DFT results

crystal  space group  system  functional  remark  result  lab value
Ag1 Au1 Sn2  P-3m1, no. 164  -  PBE  -  E_form -0.10 eV atom⁻¹  -
Al1 Cu6 Ge1  Pmm2, no. 25  -  PET-OMAD-S (machine-learned potential)  -  E_form -0.12 eV atom⁻¹  -
rhodium (Rh)  Fm-3m, no. 225  -  PBE  -  volume 14.1 Å^3/atom  volume 13.75 Å³/atom (diffraction)
Cu2 Mg1 Sn1 Te4  I-4, no. 82  -1.5% [001] uniaxial strain  SCAN  -  strain energy per atom 0.865 meV/atom; σ (uniaxial, tension positive) -0.552 GPa  -
Na2 O6 Pt1  R-3, no. 148  at 3 GPa  PBE  doubtful  harmonic average of the effective mass of holes over crystal directions 2.338 m_e  -
Ge1 Ni4 Si3  Amm2, no. 38  -  LDA  -  volume 11.3 Å^3/atom  -
P2TeO8  C2/m  -  LDA  doubtful: it includes the strain energy of another functional's geometry  structural energy difference relative to the Pnnm form 33.82 meV/atom  -
copper indium diselenide (CuInSe2)  P6_3/mmc, no. 194  -  PBE  -  shear modulus (VRH average) 10.06 GPa; Young's modulus (Voigt–Reuss–Hill average) 28.07 GPa; elastic constant C11 51.11 GPa; elastic constant C12 26.64 GPa; elastic constant C13 35.45 GPa; elastic constant C33 158.7 GPa  CuInSe2 (I-42d): shear modulus 21.81 GPa (polycrystal, 295 K, from pulse-echo speeds of sound); CuInSe2 (chalcopyrite, I-42d): Young's modulus 68.8 GPa (ultrasound)
rammelsbergite (NiAs2)  Pnnm  -  LDA (VWN)  -  mean density of states in a window of roughly ±0.2 eV centred on EF 0.410 states/eV per atom  -
S3 Se3 Sn2 Ti1  P3m1, no. 156  -  LDA  -  volume 21.9 Å^3/atom  -
Ge3Sn3N8  R-3m  -  rSCAN  -  volume 11.6 Å^3/atom  -
Hf1 S1 Se1  P3m1, no. 156  -0.75% [1-100] uniaxial strain  LDA  -  volume 21.8 Å^3/atom  -
Al12 Cr1 Mo1 Ti2  P4/mmm, no. 123  +2.25% [100] uniaxial strain  PBEsol  -  unit-cell edge length c 16.68 Å; density 3.887 g cm⁻³; ⟨dNN⟩ 2.696 Å; shortest Mo nearest-neighbour distance 2.696 Å; largest Mo–ligand distance in the first coordination shell 2.872 Å; strain averaged over the two transverse directions -0.622 %  -
TaNb2P3  Immm  -  PBE  doubtful: it includes the strain energy of another functional's geometry  E_form -0.59 eV atom⁻¹  -
Ga3 In1 S4  P3m1, no. 156  -  LDA  -  elastic constant C13 12.87 GPa; elastic constant C33 42.81 GPa; elastic constant C44 10.67 GPa  -
Ca1 F10 V2  C2, no. 5  -  PBE+U  -  E_form -3.33 eV atom⁻¹  -